crystal & space group & case & experiment & functional & remark & result \\
\hline
Sr$_2$NaSiBr & P4mm, no. 99 & - & - & LDA & - & density of states within about 0.2 eV of the Fermi level 0.197 states/eV per atom \\
Bi$_3$Sb & R3m, no. 160 & +0.5% equibiaxial strain in (0001) & - & PBEsol+D3(BJ) & - & volume 32.3 Å³ per atom \\
ordered LiTa$_{0.5}$Nb$_{0.5}$O$_3$ & R3, no. 146 & pressurized to 1.5 GPa & - & MACE-MPA-0+D3(BJ) (machine-learned potential) & - & volume 10.5 Å³ per atom \\
CoRu & Cm, no. 8 & under uniaxial strain of -3% in the [001] direction & - & PET-OMat-S (machine-learned potential) & - & volume 12.1 Å³ per atom \\
TiZr$_2$SiO$_8$ & I$\bar{4}$m2, no. 119 & -1% equibiaxial strain in (001) & - & B3LYP & - & calculated band gap 5.45 eV \\
ordered Mg$_{0.25}$Zn$_{0.75}$S & Pmm2, no. 25 & - & - & PBE & - & volume 20.9 Å³ per atom \\
Li$_2$NaS$_3$ & Amm2, no. 38 & - & - & LDA & - & volume 17.7 Å³ per atom \\
ordered Cs$_{0.25}$K$_{0.75}$Cl & Pm$\bar{3}$m, no. 221 & +1.6% equibiaxial strain in (001) & - & PBE & without LO-TO splitting & highest zone-center phonon 162 cm⁻¹ \\
ordered In$_{2.5}$Al$_{0.5}$N$_2$P & Cm, no. 8 & - & - & PBE & - & calculated band gap 0.00 eV \\
rock-salt NaBr & Fm$\bar{3}$m, no. 225 & -0.75% equibiaxial strain in (111) & unstrained NaBr (Fm-3m): band gap = 7.1 eV & PBE+SOC & - & calculated smallest direct gap 4.050 eV \\
WNbTiN$_3$ & P3m1, no. 156 & - & - & SevenNet-0 (machine-learned potential) & - & elastic constant C44 98.32 GPa; Poisson's ratio (Hill average) 0.402; longitudinal speed of sound in a polycrystal 6.248 km/s; transverse speed of sound in a polycrystal 2.530 km/s; elastic Debye temperature 390.9 K \\
AgSbO2 & C2/m & - & - & AM05 & - & volume 17.3 Å³ per atom \\